First-principles data

Calculations on ordered TiSi0.75Ge0.25 (Pmmm, orthorhombic) (+2% equibiaxial strain in (010)) with DFT (PBEsol) yield a V/N of 14.7 Å3/atom.

With DFT (PBE), we obtain for Ir3Ag (Cmmm) a V/N of 15.1 Å3/atom.

Calculations on NbW3Se4Te4 (P3m1) with rVV10 yield a V/N of 24.3 Å3/atom.

Experiment gives RbCl (Fm-3m) a volume of 35.63 Å³/atom (diffraction). Calculations on rock-salt RbCl with DFT (PBEsol) yield a V/N of 34.9 Å3/atom.

With DFT (PBEsol), we obtain for GaBAsSb (P3m1, trigonal) a V/N of 19.4 Å3/atom.

With DFT (PBEsol), we obtain for the lithium platinum oxide Li8PtO6 (R-3, rhombohedral) (at 2.5 gigapascals) a V/N of 8.2 Å3/atom.

Calculations on the rubidium potassium manganese fluoride RbKMn2F10 (Pmc21, orthorhombic) with PBE+U yield a V/N of 16.0 Å3/atom.

Calculations on the ruthenium vanadium niobium oxide RuV2NbO8 (C2/m, monoclinic) with PET-OMat-S (machine-learned potential) yield a V/N of 10.9 Å3/atom.

Calculations on Cd2Zn2S3Se (R3m, rhombohedral) (under uniaxial strain of +1.5% in the [0001] direction) with DFT (PBEsol) yield a V/N of 22.8 Å3/atom.

Calculations on antiperovskite MgCo3C with MACE-MPA-0 (machine-learned potential) yield a V/N of 10.7 Å3/atom.

With SevenNet-l3i5 (machine-learned potential), we obtain for the strontium calcium ruthenium oxide SrCaRu2O6 (I-42m, tetragonal) a V/N of 12.2 Å3/atom.

With SevenNet-0 (machine-learned potential), we obtain for intermetallic NiAgCu2In2 (P-6m2, hexagonal) (at 1.5 gigapascals) a V/N of 15.9 Å3/atom.

With DFT (PBEsol), we obtain for CuNi2O3 (C2/m) (-1.6% uniaxial strain along [001]) a V/N of 8.9 Å3/atom.

With DFT (PBEsol), we obtain for PtNi3SiGe3 (Pm) (-0.8% uniaxial strain along [001]) a V/N of 13.6 Å3/atom.

With optB88-vdW, we obtain for ordered Ga0.8Al0.2N (R3m, rhombohedral) a V/N of 11.6 Å3/atom.

With PET-OMat-S (machine-learned potential), we obtain for the magnesium zinc telluride MgZn2Te3 (P3m1, trigonal) (-1.6% equibiaxial strain in (11-20)) a V/N of 30.6 Å3/atom.

Calculations on Ge3Si5 (R3m) with PET-MAD-S 1.6 (machine-learned potential) yield a V/N of 21.1 Å3/atom.

When Pd (Fm-3m) is measured, the volume is 14.75 Å³/atom (diffraction). With PET-MAD-S 1.6 (machine-learned potential), we obtain for hcp Pd (P63/mmc) a V/N of 15.0 Å3/atom.

With r2SCAN meta-GGA, we obtain for PbHgSeTe (R3m, rhombohedral) a V/N of 30.0 Å3/atom.

Calculations on the calcium scandium niobium oxide Ca2ScNbO6 (P4/mmm, tetragonal) with DFT (PBEsol) yield a V/N of 12.8 Å3/atom.

Calculations on A15 Ta3Si (Pm-3n) with MACE-MPA-0 (machine-learned potential) yield a V/N of 16.2 Å3/atom.

Calculations on Ge2Sb2Se2Te3 (Cm, monoclinic) with DFT (PBEsol) yield a V/N of 28.2 Å3/atom.

With r²SCAN+rVV10, we obtain for β-InSe a V/N of 29.7 Å3/atom.

Calculations on the yttrium aluminum nitride YAl7N8 (P3m1, trigonal) with PET-OMat-S (machine-learned potential) yield a V/N of 11.5 Å3/atom.

With DFT (PBE), we obtain for CPb3 (P-4m2) a V/N of 29.0 Å3/atom.

Calculations on Nb3AsP2 (C2, monoclinic) with r2SCAN meta-GGA yield a V/N of 16.5 Å3/atom.

Calculations on the tin arsenide Sn3As2 (Pn-3m, cubic) with r2SCAN meta-GGA yield a V/N of 30.7 Å3/atom.

With PBE+D3(BJ), we obtain for Ta2Mo2S5Se3 (Pm, monoclinic) (-1% equibiaxial strain in (001)) a V/N of 18.7 Å3/atom.

With PW91, we obtain for intermetallic RuIr (P4/mmm, tetragonal) (+0.75% equibiaxial strain in (001)) a V/N of 14.3 Å3/atom.

With DFT (PBE), we obtain for TaGeSi (P3212, trigonal) (+1% equibiaxial strain in (11-20)) a V/N of 15.8 Å3/atom.

With PET-MAD-S 1.6 (machine-learned potential), we obtain for MoGeSi (Cmmm, orthorhombic) (under uniaxial strain of -2.4% in the [001] direction) a V/N of 13.9 Å3/atom.

Calculations on CdZn3Te4 (P3m1) (+1% uniaxial strain along [0001]) with SevenNet-l3i5 (machine-learned potential) yield a V/N of 31.5 Å3/atom.